DFT results

Ga₅NSb₄ in No. 82
functional: DFT-PBEsol
V/N: 23.9 A^3/atom

ReTaS₂Te₂ in No. 44
functional: DFT (r2SCAN)
V/N: 23.1 A^3/atom

tetragonal SrTiO3 in I4/mcm, +2% uniaxial strain along [001]
functional: DFT-PBEsol
V/N: 11.9 A^3/atom
lab value: unstrained SrTiO3 (I4/mcm): volume 11.84 Å³/atom (diffraction)

ordered Cd₀.₅Zn₀.₅S in No. 156
functional: DFT-PBEsol
V/N: 21.8 A^3/atom

ordered BaZr₀.₅Ti₀.₅O₃ in No. 225
functional: DFT-PBEsol
V/N: 13.5 A^3/atom

GaP
functional: DFT-PBE
V/N: 20.9 A^3/atom
lab value: volume 20.24 Å³/atom (diffraction)

cubic diamond (C), pressurized to 1.5 GPa
functional: Tersoff (force field)
V/N: 5.6 A^3/atom
lab value: C (Fd-3m) at ambient pressure: volume 5.67 Å³/atom (293 K, diffraction)

CoNi3Ge8 in P4/mmm
functional: SevenNet-l3i5 (machine-learned potential)
V/N: 15.2 A^3/atom